Simulation summary

Formula	Symmetry	System	Theory	Remark	Result	experiment
CsKS	F-43m	-	r2SCAN+D4	-	formation energy -1.2 eV per atom	-
TaS2	-	2D form, ε_biax = +1.6% in plane	PBEsol	-	lowest optical phonon at the zone centre (negative if imaginary) 217.9 cm⁻¹	-
PtPd2	P-3m1, #164	-	PBEsol	-	volume 15 Å³ per atom	-
FeGe2	Fmmm, #69	-	rSCAN	doubtful: the run may have ended in a false, metastable or unconverged electronic or spin state	density of states within about 0.4 eV of the Fermi level 0.312 states/eV per atom; largest spin moment on one atom 1.847 μB	FeGe2 (tetragonal Al2Cu type, I4/mcm): ordered moment 1.2 μB (for Fe)
Th2Sn3Bi3	R-3m	-1.5% uniaxial strain along [0001]	PBEsol	doubtful	density of states within about 0.2 eV of the Fermi level 0.659 states/eV per atom	-
InBN2	Cm, #8	-	PBE	-	mean distance from the B site to its 4 nearest neighbours 1.708 Å	-
AlB3N4	Pmm2	-	optB88-vdW	-	calculated smallest direct gap 2.977 eV	-
cubic diamond (C)	-	-	LDA	-	energy relative to the R-3 structure -836.3 meV/atom	-
LiSrLaHf3O9	P3m1, #156	-	HSE06	-	calculated smallest direct gap 5.363 eV	-
ordered La2Hf0.5Ti1.5O7	R-3m, #166	(0001)-plane biaxial strain: -3.6%, cell clamped out of plane	PBE	-	mean distance to the nearest neighbour 2.041 Å; shortest distance from O to its first shell of neighbours 1.945 Å; longest distance from O to its first shell of neighbours 2.240 Å	-
Mg3ZnGe2O8	R-3m	-	MACE-MPA-0 (machine-learned potential)	-	shear modulus (Hill average) 84.70 GPa; Young's modulus (Hill average) 215.5 GPa; elastic constant C11 278.5 GPa; elastic constant C12 103.6 GPa; elastic constant C13 91.98 GPa; elastic constant C33 288.0 GPa	-
Ba2CoWO6	Fm-3m, #225	(001)-plane biaxial strain: +0.75%	r2SCAN+rVV10	-	magnetic moment 0.3 μB per atom	unstrained Ba2CoWO6 (Fm-3m): saturation moment per atom 0.21 μB (in a saturating field, 1.6 K, pulsed-field magnetization)
InB2N3	C2/m, #12	-	LDA	doubtful: the cells may differ in a second way, such as a distortion that only some of them made, so their differences needn't come from the stated change	formation energy -0.7 eV per atom	-
V2Mo4FeNi6	R-3m, #166	-	PBE	-	largest spin moment on one atom 2.320 μB	-
ordered In0.5Ga0.5Se0.5Te0.5	R3m, #160	-	r2SCAN+D3(BJ)	-	formation energy -0.5 eV per atom	-
cubic SrHfO3	Pm-3m, #221	-	PET-OMat-S (machine-learned potential)	-	bulk modulus 162 GPa	-
Al3P2As	Imm2, #44	-	r2SCAN	-	volume 21 Å³ per atom	-
ScY	P-6m2, #187	lattice fixed to that of DyY	SCAN	-	density of states within about 0.2 eV of the Fermi level 1.950 states/eV per atom; mean Fermi velocity 2.429 10⁵ m/s	-
BaSrZrNbO6	F-43m	-	PBE	-	formation energy -3.0 eV per atom	-
HfPbSi4N8	Pm	-	r2SCAN+rVV10	-	electron effective mass 0.49 electron masses	-
CaSrO4	I422	-1.5% uniaxial strain along [001]	PBEsol	-	energy relative to the unstrained cell 1.941 meV/atom; uniaxial stress, positive in tension -3.342 GPa	-
CsCrP2Te7	C2	-	PW91	doubtful: it includes the strain energy of another functional's geometry	formation energy -0.1 eV per atom	-
wurtzite InP	-	-	PBEsol	-	bulk modulus 67 GPa	InP (F-43m): bulk modulus 71 GPa (from measured elastic constants)
GeO	-	2D form	PBE	-	ionization energy 5.5 eV	-
KAuO2	P-3m1	-	PBEsol	-	volume 15 Å³ per atom	KAuO2 (Pmmm): volume 15.75 Å³/atom (diffraction)
ordered Sn0.25Si0.75C	P3m1, #156	(0001)-plane biaxial strain: +1.5%	PBE	without LO-TO splitting	highest zone-center phonon 863 cm⁻¹	-
AlB5N6	Amm2, #38	-	rev-vdW-DF2	-	formation energy -1.1 eV per atom	-
Zr3S2Se2Te2	C2/m	-	LDA	doubtful	density of states within about 0.2 eV of the Fermi level 0.213 states/eV per atom	-
WTi3Si4	Pmm2, #25	pressurized to 6 GPa	r2SCAN	-	density of states within about 0.2 eV of the Fermi level 0.421 states/eV per atom	-
ordered Sn0.125Si0.375Ge0.5	Cm, #8	(001)-plane biaxial strain: +1.6%	PBE	-	longest distance from Si to its first shell of neighbours 2.529 Å; strain normal to the (001) plane -0.678 %	-
LuInAl2O6	Cm, #8	-	MACE-MPA-0+D3(BJ) (machine-learned potential)	-	formation energy -3.0 eV per atom	-
ordered PbZr0.5Hf0.5O3	Cm, #8	-	PBEsol	doubtful	electron effective mass 0.36 electron masses	-